Computed values

delta-TaN [Fm-3m] | revPBE | volume 10.9 Å³/atom; vs expt.: TaN (P6/mmm): volume 11.31 Å³/atom (diffraction)
YGG (Y3Ga5O12) | optB86b-vdW | formation energy -2.72 eV/atom
cubic SrTiO3 [Pm-3m] | revPBE | electronic permittivity 6.29; vs expt.: electronic permittivity 5.2 (perovskite)
monoclinic Rb2Zn3(SeO3)4 [P2_1/c, No. 14] | DFT-r2SCAN | volume 17.6 Å³/atom; vs expt.: volume 17.32 Å³/atom (293 K, diffraction)
LaOBr [P4/nmm], on the r2SCAN structure | r2SCAN with independent particles and HSE06's gap, where absorption reaches 1 per μm | calculated optical gap 5.95 eV; vs expt.: band gap 5.35 eV (powder, diffuse reflectance)
tetragonal CsPb2Br5 | DFT-PBEsol | formation energy -1.15 eV/atom
monoclinic Zn2MoO4(TeO3) [P2_1, No. 4] | DFT-PBEsol | lattice constant a 5.152 Å | lattice constant b 8.491 Å | cell angle β 100.29 degrees
α-MnS [Fm-3m] | optB88-vdW | formation energy -0.64 eV/atom; vs expt.: formation enthalpy -48.8 kcal/mol (green, I)
GaP | vdW-DF3-opt2 | isotropic shear modulus 51.3 GPa | isotropic Young's modulus 127 GPa | isotropic Poisson's ratio 0.234 | elastic constant C11 127 GPa | elastic constant C12 55.2 GPa | elastic constant C13 55.2 GPa; vs expt.: shear modulus 56 GPa (polycrystal, 298 K), Young's modulus 140 GPa, Poisson's ratio 0.305 (298 K), C11 141.2 GPa (single crystal, 300 K), C12 62.5 GPa (cubic, single crystal)
monoclinic Nb3Se5Cl7 [P2_1/m, No. 11] | vdW-DF-cx | volume 24.6 Å³/atom; vs expt.: volume 24.81 Å³/atom (diffraction)
rock-salt PbSe [Fm-3m] | optB88-vdW | calculated band gap 0.44 eV; vs expt.: band gap 0.27 eV (approximate)
hexagonal InGaO3 | rVV10 | formation energy -1.84 eV/atom
orthorhombic Cs2ZnGe3Te8 [P2_12_12_1, No. 19] | r2SCAN0 | lattice constant a 8.228 Å | lattice constant b 13.747 Å | lattice constant c 18.941 Å; vs expt.: a = 8.134, b = 13.114, c = 18.826 Å (293 K, diffraction, on the paper's own axes)
Tl [P63/mmc] | BEEF-vdW | isotropic shear modulus 5.44 GPa | isotropic Young's modulus 15.1 GPa | isotropic Poisson's ratio 0.389 | elastic constant C11 27.6 GPa | elastic constant C12 20.6 GPa | elastic constant C13 16.9 GPa; vs expt.: shear modulus 2.8 GPa (hexagonal), Young's modulus 8 GPa (hcp), Poisson's ratio 0.428 (single crystal, Hill average of measured single-crystal constants), C11 41.9 GPa (α-Tl, hcp), C12 36.6 GPa (α-Tl, hcp), C13 29 GPa (single crystal, 300 K)
CsBiGeS4 [P21/c] | rVV10 | volume 29.0 Å³/atom; vs expt.: volume 28.72 Å³/atom (153 K, diffraction)
HgCl [I4/mmm] | revPBE (remark: it relaxed far from the starting structure) | formation energy -0.50 eV/atom; vs expt.: formation enthalpy -265.37 kJ/mol for Hg2Cl2, or -0.68759 eV/atom (calomel, 298 K)
orthorhombic CsPbBr3 [Pnma, No. 62] | vdW-DF2 (remark: it relaxed far from the starting structure) | volume 43.2 Å³/atom; vs expt.: volume 39.66 Å³/atom (293 K, diffraction)
BaIrO3 [Pm-3m] | MS2 | net magnetic moment 0.00 μB/atom; vs expt.: BaIrO3 (9R, C2/m): saturation moment per atom 0.006 μB (single crystal, weak ferromagnetism, approximate, below Tc)
orthorhombic VOCl [Pmmn, No. 59] | vdW-DF-cx | formation energy -1.94 eV/atom; vs expt.: formation enthalpy -600 kJ/mol (298.15 K)
marcasite-type FeSe2 [Pnnm, No. 58] | HSEsol | elastic constant C33 246 GPa | elastic constant C44 81.0 GPa | elastic constant C66 130 GPa
orthorhombic Mn2SiO4 [Pnma, No. 62] | DFT-PBE | volume 11.8 Å³/atom; vs expt.: volume 11.62 Å³/atom (diffraction)
orthorhombic SmAlO3 [Pnma, No. 62] | r2SCAN+rVV10 | lattice constant a 5.270 Å | lattice constant b 7.448 Å | lattice constant c 5.275 Å; vs expt.: a = 5.29, b = 7.474, c = 5.291 Å (diffraction, on the paper's own axes)
tetragonal ordered Ba0.9Sr0.1TiO3 [P4, No. 75] | revPBE+D3 | volume 12.8 Å³/atom
orthorhombic CsSCN [Pnma, No. 62] | rVV10 | isotropic shear modulus 5.72 GPa | isotropic Young's modulus 15.5 GPa | isotropic Poisson's ratio 0.356 | elastic constant C11 23.2 GPa | elastic constant C12 9.7 GPa | elastic constant C13 20.0 GPa
sursassite Mn2Al3Si3O11(OH)3 | DFT-PBE | lattice constant a 8.762 Å | lattice constant b 5.811 Å | lattice constant c 9.774 Å | cell angle β 109.48 degrees
CaCu5-type LaNi5 | vdW-DF2 | isotropic shear modulus 43.5 GPa | isotropic Young's modulus 116 GPa | isotropic Poisson's ratio 0.328 | elastic constant C11 162 GPa | elastic constant C12 93.3 GPa | elastic constant C13 74.2 GPa; vs expt.: shear modulus 62.34 GPa (polycrystal, 0 K, resonant ultrasound), Young's modulus 162.8 GPa (0 K, resonant ultrasound), Poisson's ratio 0.31 (ultrasound), C11 190 GPa (hexagonal), C12 96.9 GPa (hexagonal), C13 84.8 GPa (hexagonal)
monoclinic Cs2ZnGe3S8 [P2_1/c, No. 14], geometry optimized at the r²SCAN+rVV10 level | PBE0 (remark: it relaxed far from the starting structure) | calculated band gap 3.92 eV; vs expt.: Cs2ZnGe3S8 (phase not stated): band gap 3.32 eV
defect chalcopyrite CdIn2Te4 [I-4, No. 82] | PBE0 | lattice constant a 6.367 Å | lattice constant c 12.536 Å; vs expt.: a = 6.205, c = 12.4 Å (thiogallate)
cubic Y2O3 | RPBE | calculated band gap 4.23 eV; vs expt.: band gap 5.6 eV (approximate value)
D03 Fe3Ga | BLYP | net magnetic moment 1.60 μB/atom
cubic Fe2MnGa [Fm-3m, No. 225] | PET-OMat (a learned potential that was trained on PBE), at its own relaxed structure and not DFT's (remark: in space group I4/mmm) | volume 12.1 Å³/atom
ZnO | r2SCAN+D4 | static dielectric constant 9.0; vs expt.: static permittivity 8.8 (longitudinal-mode transducer)